Simulation summary

- InTe (P63/mmc), free-standing 2D crystal, 1 layer: MACE-MPA-0+D3(BJ) (machine-learned potential) formation energy -0.20 eV per atom
- Fe4Co (C2/m), (100) surface, 6.9 Å film: GGA-PBEsol (remark: doubtful) surface energy 3.57 J/m²
- ZnO(10-10) surface, 14.2 Å film: GGA-PBE ionization energy 5.82 eV; vs measured: ionisation energy 7.82 eV ((10-10) face)
- SnPbSSe (Pmm2), antimony on the selenium site, 1 in 8: GGA-PBEsol (remark: doubtful: it includes the strain energy of another functional's geometry) substitution energy 1.43 eV
- Al2GaScN4 (P3m1), neutral nitrogen vacancy defect (next to 3 Ga and 1 Sc), 32-atom cell: PBE0 (remark: doubtful) net spin moment of the cell 0.500 μB, largest spin moment on one atom 0.059 μB
- ThRu3B2 (P6/mmm): r2SCAN+SOC density of states within about 0.4 eV of the Fermi level 0.628 states/eV per atom
- ordered Cd0.5Hg0.5S, (11-20) slab, about 8 Å thick: HSE electron affinity 4.19 eV
- BPS4 (I-4), (100) surface, 7.9 Å film: GGA-PBEsol ionization energy 5.61 eV
- Ga6P5As (P3m1): GGA-PBE lattice constant a 3.907 Å, lattice constant c 19.33 Å
- SnGe2Te3 (Cm): TPSS (remark: doubtful: it includes the strain energy of another functional's geometry) formation energy -0.17 eV per atom
- MgGeO3 (C2/m): GGA-PBE (remark: doubtful) hole mass (harmonic mean over directions) 3.362 m_e
- Ni3PdSi4 (Pm), neutral silicon vacancy defect (site 2 of 4), 32-atom cell, from the pure elements: LDA (remark: doubtful: it includes the strain energy of another functional's geometry) formation energy 2.13 eV
- GaInPAs (Pmm2): GGA-PBEsol shear modulus (Hill average) 36.45 GPa, Young's modulus (Hill average) 92.74 GPa, Poisson's ratio (Hill average) 0.272, longitudinal speed of sound in a polycrystal 4.809 km/s, transverse speed of sound in a polycrystal 2.690 km/s, elastic Debye temperature 309.3 K
- Al2Ga3InP6 (P3m1), neutral phosphorus vacancy defect (site 3 of 6), 36-atom cell, from the pure elements: PBEsol+D3 (remark: doubtful: it includes the strain energy of another functional's geometry) formation energy 3.64 eV
- SnHf2GeO8 (Immm): BLYP (remark: doubtful: it includes the strain energy of another functional's geometry) energy of mixing from HfGeO4 and HfSnO4 in the Cmmm structure 4.915 meV/atom
- L12 Sn3La (Pm-3m): rSCAN density of states within about 0.4 eV of the Fermi level 0.531 states/eV per atom